DFT results

monoclinic Y2PdSn3 (space group Cm) was studied in HSE06, where its calculated band gap equals 0.0 eV.

orthorhombic Zn4SSe2Te (space group Pmm2) (sheared by +2.4% between the [100] and [010] axes) was studied in Stillinger-Weber (force field) (remark: without LO-TO splitting), where its top optical phonon equals 428 cm-1.

rhombohedral CaAl2B2O7 (space group R32) (under 4 GPa) was studied in r²SCAN, where its volume equals 13 Å³/atom.

In the lab, unstrained NiFe (P4/mmm) shows a volume of 11.49 Å³/atom (diffraction). Within EAM (force field), L10 NiFe (space group P4/mmm) (+0.5% biaxial strain in the (110) plane) is found to have a volume of 10 Å³/atom.

Within r²SCAN, Nb3CoAl3Ge2 (space group P-62m) is found to have a phonon-limited resistivity at 300 K of 77 μΩ cm.

orthorhombic YMnFeAl2C (space group Pmmm) was studied in PBEsol+SOC, where its density of states within about 0.4 eV of the Fermi level equals 0.653 states/eV per atom, its largest spin moment on one atom equals 0.411 μB and its largest orbital moment on one atom, in size equals 0.013 μB.

tetragonal Ba2ScO3F (space group P4/nmm) was studied in PBEsol, where its lowest optical phonon at the zone centre (negative if imaginary) equals 45.20 cm⁻¹, its mean electronic relative permittivity equals 3.946, its mean lattice thermal conductivity at 300 K equals 2.845 W/(m K), its lattice thermal conductivity across the c axis at 300 K equals 3.462 W/(m K), its lattice thermal conductivity along the c axis at 300 K equals 1.611 W/(m K) and its mean lattice thermal conductivity at 300 K with a single isotope of each element equals 2.847 W/(m K).

In experiments on KNbO3 (orthorhombic perovskite, Amm2), the highest zone-centre phonon is 600 cm⁻¹ (ceramic, 300 K, Raman). tetragonal KNbO3 was studied in HSE06 (remark: without LO-TO splitting), where its top optical phonon equals 663 cm-1.

orthorhombic AlInGa2As3Sb (space group Amm2) (under biaxial strain of +3% in the (001) plane) was studied in HISS+SOC, where its volume equals 26 Å³/atom.

Within SG4, tetragonal CdIn2GeAs4 (space group I-42m) is found to have a volume of 27 Å³/atom.

Within WC, trigonal NaInSnF6 (space group P312) (under biaxial strain of +1% in the (0001) plane) is found to have a lowest optical phonon at the zone centre (negative if imaginary) of 52.07 cm⁻¹.

Within HSE06, tetragonal Ba2PtCuN (space group P4/mmm) is found to have a calculated band gap of 0.0 eV.

Within N12, orthorhombic PbCd2Te3 (space group Imm2) (remark: doubtful) is found to have a hole mass (harmonic mean over directions) of 0.502 m_e.

Within r²SCAN, YIr2Al3 (space group P6/mmm) is found to have a density of states within about 0.2 eV of the Fermi level of 0.523 states/eV per atom, a Drude plasma energy (mean over directions) of 5.142 eV, a Drude plasma energy (along c) of 7.018 eV, a resistivity times mean free path, ρλ (mean over directions) of 12.03 10⁻¹⁶ Ω m², a resistivity times mean free path, ρλ (in the basal plane) of 15.99 10⁻¹⁶ Ω m² and a resistivity times mean free path, ρλ (along c) of 8.048 10⁻¹⁶ Ω m².

orthorhombic TiPd martensite was studied in PBEsol, where its density of states within about 0.2 eV of the Fermi level equals 1.168 states/eV per atom and its mean Fermi velocity equals 3.024 10⁵ m/s.

Within BEEF-vdW, monoclinic Sc3GaSe4Te2 (space group C2) (remark: doubtful: the gap is so narrow that the bands may be crossed or inverted) is found to have a calculated band gap of 0.1 eV.

Rb2InScS4 (space group P2/m) was studied in optPBE-vdW, where its volume equals 26 Å³/atom.

MoSi2-type Au2Al was studied in r²SCAN, where its density of states within about 0.2 eV of the Fermi level equals 0.221 states/eV per atom and its mean Fermi velocity equals 12.33 10⁵ m/s.

Within HSE06, Y2Ir2Ga (space group Immm) is found to have a volume of 20 Å³/atom.

BeCdGeTe4 (space group I-4) was studied in PET-MAD-S 1.6 (machine-learned potential), where its bulk modulus equals 34 GPa.

monoclinic CoNi3Al2 (space group P2/m) was studied in r²SCAN (remark: doubtful), where its energy of formation equals -0.4 eV/atom.

Within HSEsol+SOC, monoclinic MoO2I2 (space group C2/c) (under 6 GPa) is found to have a calculated band gap of 0.0 eV.

L12 TiPt3 was studied in PBEsol, where its lowest optical phonon at the zone centre (negative if imaginary) equals 106.6 cm⁻¹.

When Ti3Al (P63/mmc) is measured, the volume is 16.72 Å³/atom (300 K, diffraction). Within PET-OMAD-S (machine-learned potential), L12 Ti3Al is found to have a volume of 16 Å³/atom.